## 2H-WTe2, -0.75% uniaxial deformation along [11-20]
LDA results
calculated E_gap: 0.8 eV
observed: WTe2 (6-layer polytype, Pmn21): band gap = 0.03 eV (film, doped, 2 layers, 10 K, ARPES)

## NbSn2 (Fddd, No. 70), at a pressure of 2 GPa
GGA-PBEsol results
density of states within about 0.4 eV of the Fermi energy: 0.520 states/eV per atom